At the DFT-PBEsol level, BaPdHgIn (R3m, #160) shows a volume of 27.8 Å3/atom.

According to PET-OMAD-S (machine-learned potential), Mg3ZnO4 (P-43m, #215) has a volume of 11.9 Å3/atom.

According to PET-OMat-S (machine-learned potential), CsKH2S2 (Pm, #6) has a volume of 29.0 Å3/atom.

At the DFT-PBEsol level, BeTe (Fm-3m) shows a volume of 18.6 Å3/atom.

At the SCAN+rVV10 level, TiIrRhIn (I-4m2, #119) shows a volume of 15.2 Å3/atom.

At the r2SCAN+D4+SOC level, Mg2HgZn2Se5 (I-4m2, #119) shows a volume of 25.1 Å3/atom.

At the GFN1-xTB (tight binding) level, SiC (I2_12_12_1, #24) shows a volume of 11.6 Å3/atom. In the lab, SiC (R3m) shows a volume of 10.33 Å³/atom (diffraction).

According to DFT-r2SCAN, Ba2BeN2 (I4/mmm) has a volume of 20.4 Å3/atom.

At the HISS level, LaAuO (P4/nmm) shows a volume of 20.9 Å3/atom.

At the optB88-vdW level, RuPdP (F-43m) shows a volume of 14.9 Å3/atom.

According to DFT-r2SCAN, Na2Cu2ZrSe4 (C2/m) has a volume of 20.9 Å3/atom.

According to SevenNet-0 (machine-learned potential), AgIn2AsS2 (I-4m2, #119) (under 4 GPa) has a volume of 25.1 Å3/atom.

At the DFT-PBEsol level, In8SnPb (C2/m, #12) ((010) biaxial strain, ε = -1.6%) shows a volume of 25.9 Å3/atom.

At the DFT-HSE06 level, La4Pt2SiGe5 (Fmm2, #42) shows a volume of 22.9 Å3/atom.

At the DFT-HSE06 level, FeB-type TiSi ((100) biaxial strain, ε = +0.8%) shows a volume of 14.7 Å3/atom.

According to DFT-r2SCAN, HgPbS (P3m1) has a volume of 29.1 Å3/atom.